First-principles data

We ran DFT (PBEsol) on chalcopyrite GaAgS2 [I-42d] and found that its volume is 20.9 A^3/atom. Measurements on it find a volume of 21.15 Å³/atom (diffraction).
We ran PBE+D3(BJ) on a neutral Ga vacancy (site 3 of 4) in Ga4TeSe2S [P3m1] (32-atom cell) and found that its mean outward relaxation of the nearest neighbours around the defect is -0.223 Å and its maximum host-atom displacement is 1.567 Å.
When substitutional N on the S site in Cu2SrS2 [I4/mmm] (1 of 10 replaced) is calculated with DFT (PBEsol), the substitution energy E_sub is 3.25 eV.
When ordered Ga0.5Al0.5As0.5Sb0.5 [R3m] is calculated with PET-MAD-S 1.6 (machine-learned potential), the formation energy per atom is -0.38 eV/atom.
When LaScSb [I4/mmm] is calculated with DFT (PBE) (remark: doubtful: it includes the strain energy of another functional's geometry), the formation energy per atom is -0.86 eV/atom.
We ran r2SCAN meta-GGA on AgPtRu2 [P3m1] and found that its lattice parameter a is 2.747 Å and its cell length c is 27.29 Å.
We ran DFT (PBEsol) on a neutral Sn-site vacancy (site 1 of 3) in GeSiCSn [P3m1] (36-atom host supercell) and found that its mean outward relaxation of the nearest neighbours around the defect is 0.451 Å and its maximum host-atom displacement is 0.614 Å.
We ran DFT (PBEsol) on LaCo4Ni [Cmmm] and found that its mean interatomic distance between cobalt and its 6 nearest neighbouring atoms is 2.402 Å.
We ran DFT (PBE) on As substituting for P (site 4 of 5) in TaWMo3P5 [P3m1] (1 in 20) (remark: doubtful: it includes the strain energy of another functional's geometry) and found that its substitution energy E_sub is 1.02 eV.
We ran r²SCAN+rVV10 on a thin (001)-oriented layer of ordered PtGe0.5Si0.5 (roughly 7 angstroms thick, using the ordered phase's crystallographic axes, outermost germanium atoms replaced by vanadium) and found that its net magnetization is 0.28 μ_B/atom.
When a neutral Ti vacancy (site 1 of 2) in Ti4Si3Ge [Fmmm] (32-atom cell, from the pure elements) is calculated with DFT (PBE), the defect formation energy is 1.62 eV.
When a sheet of Al2SeS [R3m] (3 layers) is calculated with PBE+D3(BJ) (remark: doubtful), the electron affinity (EA) is 4.06 eV.
We ran TPSS on Ge2Bi2Se5 [Cm] and found that its theoretical bandgap energy is 0.44 eV.
When Y4InCu3 [Im-3m] is calculated with r2SCAN meta-GGA, the K0 is 70 GPa.
We ran DFT (PBE) on the neutral Mo self-interstitial in Mo2N [P63/mmc] (24-atom host supercell) and found that its electronic density of states near the Fermi level (within about 0.4 eV) is 0.597 states/eV per atom.
We ran DFT (PBEsol) on Al5PtNi2CoRu [Amm2] and found that its net magnetization is 0.09 μ_B/atom.
When substitutional Cl on the O site (site 2 of 2) in a sheet of MoO2Br2 (doped with 12.5% chlorine) is calculated with DFT (PBE) (remark: doubtful: the moment doesn't fit the electron count, so bands are partly filled on this k-mesh), the theoretical widest DOS gap near the Fermi level EF is 0.758 eV and the theoretical HOMO-LUMO energy gap ΔEHL is 0.000 eV.
We ran r²SCAN+D3(BJ) on a free-standing 2D crystal of rhombohedral Sb2Se3 [R-3m] (thickness 1 layer) and found that its mean nearest-neighbour distance is 2.826 Å, its thickness t measured between outermost atomic centres is 6.864 Å and its lattice parameter a is 4.010 Å.
We ran DFT (PBE) on substitutional Sb on the Nb site in NbC [F-43m] (1 of 16 replaced) and found that its lattice parameter a is 4.853 Å and its change in cell volume per atom is 0.987 %.
When the (100) surface of TaAsP [C2/m] (15.9 Å film) is calculated with r2SCAN meta-GGA, the workfunction is 4.84 eV.
We ran DFT (PBEsol) on InAgCs2BrCl5 [I4mm] and found that its volume is 28.7 A^3/atom.
When the (110) face of MnCo [Pm-3m] (4.0-Å-thick slab) is calculated with DFT (PBE), the theoretical bandgap energy is 0.00 eV.
When a neutral Te antisite on the Se site (site 1 of 3) in ordered MoS0.75Se0.75Te0.5 [P3m1] (36 atoms per supercell, pure elements as reference) is calculated with PET-OMat-S+D3(BJ) (machine-learned potential), the defect formation energy is 0.66 eV.
When Al11Ni2TaTi2 [P4mm] is calculated with DFT (PBEsol), the electronic density of states near the Fermi level (within about 0.4 eV) is 0.382 states/eV per atom.
When substitutional S on the P site (3-fold site) in NiMoP [P-62m] (1 of 9 replaced) is calculated with r2SCAN meta-GGA (remark: doubtful: it includes the strain energy of another functional's geometry), the substitution energy E_sub is 1.47 eV.
When Pb substituting for In (site 4 of 4) in In4Se3S [C2/m] (6.25% Pb) is calculated with PBE+D3(BJ) (remark: doubtful: the moment doesn't fit the electron count, so bands are partly filled on this k-mesh), the theoretical HOMO-LUMO energy gap ΔEHL is 0.000 eV.
When TaMoS4 [P-6m2] is calculated with PBE+D3(BJ), the C33 is 68.88 GPa and the C44 is 13.70 GPa.
We ran DFT (PBEsol) on AuCoSb4 [P2/m] and found that its lattice parameter a is 5.347 Å, its b lattice parameter is 3.928 Å, its cell length c is 6.443 Å, its crystallographic density Dx is 9.118 g/cc, its mean nearest-neighbour distance is 2.533 Å and its conventional unit-cell parameter β is 90.11 degrees.
We ran r2SCAN meta-GGA on a neutral Ni-site vacancy in NiCoSi4 [P4/mmm] (biaxial ε∥ = -2% on (001), 24 atoms/cell) and found that its electronic density of states near the Fermi level (within about 0.4 eV) is 0.214 states/eV per atom.
When substitutional Ga on the Hg site in ordered Cd0.5Hg0.5Te [R3m] (1 of 7 replaced) is calculated with LAK (remark: doubtful: it includes the strain energy of another functional's geometry), the substitution energy E_sub is -0.50 eV.
When ordered Hf0.25Ti0.75Si2 [Amm2] is calculated with DFT-LDA (remark: doubtful: it includes the strain energy of another functional's geometry), the formation energy per atom is -0.64 eV/atom.
We ran DFT (PBE) on substitutional Fe on the Co site in Al2NiCo [Fm-3m] (1 of 8 replaced) and found that its electronic density of states near the Fermi level (within about 0.4 eV) is 0.521 states/eV per atom, its spin polarization P close to the Fermi level is -4.97 %, its net spin magnetisation per cell is 6.776 μ_B and its maximum local spin moment is 0.833 μ_B.